Calculated properties

1. YInGe2O7 (C2), -1% biaxial strain in the (001) plane: HISS calculated Eg^dir 5.879 eV
2. LaSc2Ga2N5 (R-3m): GW (G0W0 from r2SCAN) calculated Eg^dir 1.085 eV
3. InAl3P3Sb (P3m1): HSE calculated Eg^dir 1.052 eV, reciprocal of the direction-averaged inverse hole effective mass 0.280 m_0, shear modulus (VRH average) 39.91 GPa, E_Hill 101.4 GPa, second-order elastic constant C11 130.6 GPa, second-order elastic constant C12 48.70 GPa
4. Be2CdHgTe4 (I-4): GGA-PBEsol calculated Eg^dir 1.258 eV
5. hafnium trisulfide (HfS3) (P21/m), uniaxially strained by +3% along [100], zero transverse strain: HSE06+D3 calculated Eg^dir 1.954 eV, ΔE vs. the undeformed cell 5.540 meV atom⁻¹, uniaxial stress σ (positive in tension) 2.876 GPa; vs experiment: HfS3 (monoclinic ZrSe3-type, P21/m): smallest direct gap 2.3 eV (nanostructure, UV-vis-NIR absorption)
6. Ba2ZrHfO6 (Fm-3m): DD-RSH-CAM+SOC calculated Eg^dir 6.121 eV
7. AcLaTl2Se2S2 (P2/m), shear strain of +1.5% between the [010] and [100] directions: HSE calculated Eg^dir 2.681 eV
8. GaB2P3 (Imm2): WC calculated Eg^dir 0.654 eV
9. TiSi3C4 (Amm2), ε_[010] = +1.5%, uniaxial: DD-r2SCANH calculated Eg^dir 2.494 eV
10. BaSrHgSb2 (Cmc21): r2SCAN+D3(BJ) calculated Eg^dir 0.358 eV
11. In3Al2As5 (R3m), ε_[0001] = +4.5%, uniaxial: GW (G0W0 from r2SCAN) calculated Eg^dir 0.632 eV
12. Ba2ZnO3 (Immm): DSH calculated Eg^dir 4.680 eV
13. Ba2PdSe (R-3m): GGA-PBEsol calculated Eg^dir 0.751 eV
14. Sc2GaAlN4 (I-4), +1.6% (001) biaxial strain: r²SCAN calculated Eg^dir 3.382 eV
15. BaCaCdTe3 (Cmcm): HSE calculated Eg^dir 2.364 eV
16. lanthanum copper oxyselenide (LaCuOSe) (P4/nmm), keeping the LaCuOTe lattice: MS0 calculated Eg^dir 1.375 eV; vs experiment: unstrained LaCuOSe (tetragonal, P4/nmm): band gap 2.82 eV (direct)
17. BaSc2Te4 (Cccm): r2SCANh+SOC calculated Eg^dir 2.342 eV
18. half-Heusler HfRhBi: LDA calculated Eg^dir 0.510 eV
19. Cu2ZnGeTe4 (I-42m), ε_[110] = -4.5%, uniaxial: HISS calculated Eg^dir 0.780 eV, ΔE vs. the undeformed cell 14.01 meV atom⁻¹, uniaxial stress σ (positive in tension) -3.855 GPa
20. GaAlN2 (R3m): GGA-PBEsol calculated Eg^dir 2.665 eV
21. Mg2AuGaS4 (I-42m): PBE0 calculated Eg^dir 3.319 eV
22. Cd4SeTe3 (Pm), -1% biaxial strain in the (001) plane: TPSSh calculated Eg^dir 1.248 eV
23. InAlPAs (Pmm2): LAK calculated Eg^dir 1.761 eV
24. Al2Se5 (C2/m), ε_[010] = -3%, uniaxial: DD-r2SCANH (remark: doubtful: the step to a band edge, which was taken from another method's bands, may not hold here) calculated Eg^dir 2.601 eV
25. NbVO5 (Ama2), +2.4% (001) biaxial strain: GGA-PBEsol calculated Eg^dir 2.022 eV
26. SrZrAs2O8 (C2/m): HSE calculated Eg^dir 5.466 eV, shear modulus (VRH average) 36.26 GPa, E_Hill 89.18 GPa, VRH Poisson's ratio 0.230, polycrystalline longitudinal elastic wave velocity vl 4.993 km/s, shear sound speed (polycrystalline) 2.958 km/s
27. AuIn4AlTe8 (P-42m), on the lattice of AgIn4AlTe8: HISS calculated Eg^dir 1.281 eV
28. LiSc2TaO6 (R3), +1.5% (0001) biaxial strain: QSGW calculated Eg^dir 7.584 eV
29. Ti2Pt2GeSi (R3m), -2.25% uniaxial strain along [0001], other dimensions held: DD-RSH-CAM calculated Eg^dir 1.857 eV
30. Mg2OS (Pmmn): ωB97X calculated Eg^dir 9.446 eV
31. hexagonal beta-CuCNS, +0.5% (10-10) biaxial strain: r2SCAN+D3(BJ)-ATM calculated Eg^dir 2.668 eV; vs experiment: CuCNS (rhombohedral beta-CuCNS, R3m): smallest direct gap 3.84 eV (film, UV-vis absorption)
32. InGaAl2N4 (R3m): HSE calculated Eg^dir 2.189 eV